Calculated properties

When PdCoNi4 [Pmmm] is calculated with DFT-PBEsol, the net moment is 0.78 μB/atom.
We ran DFT-HSE06 on rhombohedral Y6IrO12 [R-3] (+1.5% strain applied along the [0001] axis) and found that its net moment is 0.16 μB/atom.
We ran DFT-PBEsol on tetragonal PdPt4Ni3 [I4/mmm] and found that its net moment is 0.45 μB/atom.
When tetragonal TiCo2Sn [P4/mmm] (+0.5% isotropic strain within the (001) plane) is calculated with DFT (LDA), the net moment is 0.32 μB/atom. Experimentally, unstrained TiCo2Sn (L2_1 Heusler, Fm-3m) has a saturation moment per atom of 0.4925 μB (5 K, SQUID magnetometry).
When rhombohedral ZrCo5Al2 [R-3m] (lattice fixed to that of VCo5Al2) is calculated with r2SCAN+rVV10 (remark: doubtful), the net moment is 0.77 μB/atom.
When hexagonal Mn3N [P6322] (-0.8% isotropic strain within the (10-10) plane) is calculated with DFT-r2SCAN, the net moment is 2.30 μB/atom.
When tetragonal La2MnO4 [I4/mmm] is calculated with DFT-r2SCAN, the net moment is 0.64 μB/atom.
When MnS2 [P63mc] (-2.4% biaxial strain in the (0001) plane) is calculated with r2SCAN+rVV10, the net moment is 1.00 μB/atom.
When monoclinic CdMnSe2 [Cm] ((001)-plane biaxial strain: +1.6%, cell clamped out of plane) is calculated with DFT-PBEsol, the net moment is 0.00 μB/atom.
When tetragonal Mn2GeAl [P4/mmm] is calculated with DFT-r2SCAN, the net moment is 1.15 μB/atom.
When FeAgO4 [I-4] (-0.8% biaxial strain in the (100) plane) is calculated with DFT-HSE06, the net moment is 0.17 μB/atom.
When tetragonal CrCo5 [P4/mmm] is calculated with mBEEF, the net moment is 1.32 μB/atom.
When hexagonal RbErS2 [P63/mmc] is calculated with DFT-PBEsol, the net moment is 0.75 μB/atom.
When rhombohedral LuCo [R-3m] is calculated with PBEsol+SOC, the net moment is 0.31 μB/atom.
We ran WC on C15 PuAl2 (remark: not the ground state) and found that its net moment is 1.83 μB/atom.
We ran PBEsol+SOC on Ce2CuO4 [I4/mmm] and found that its net moment is 0.18 μB/atom.
We ran rSCAN on LaCrC2 [Amm2] and found that its net moment is 0.43 μB/atom.
When MnAg2 [C2/m] (+0.5% biaxial strain in the (010) plane) is calculated with DFT-PBEsol, the net moment is 0.00 μB/atom.
We ran DFT-PBEsol on TiW2CrCo8 [P3m1] and found that its net moment is 0.41 μB/atom.
We ran WC on FeAlGe [I4mm] and found that its net moment is 0.32 μB/atom.
We ran DFT-PBEsol on tetragonal FeCo2PtN [P4/mmm] (-1% isotropic strain within the (001) plane) and found that its net moment is 1.17 μB/atom.
We ran BEEF-vdW on orthorhombic ZnVAlO4 [Imma] (ferromagnetic) and found that its net moment is 0.29 μB/atom.
We ran SCAN+rVV10 on HfZrVTe6 [R3] and found that its net moment is 0.19 μB/atom.
When C2CuN2Se2 [C2/m] is calculated with rVV10, the net moment is 0.05 μB/atom.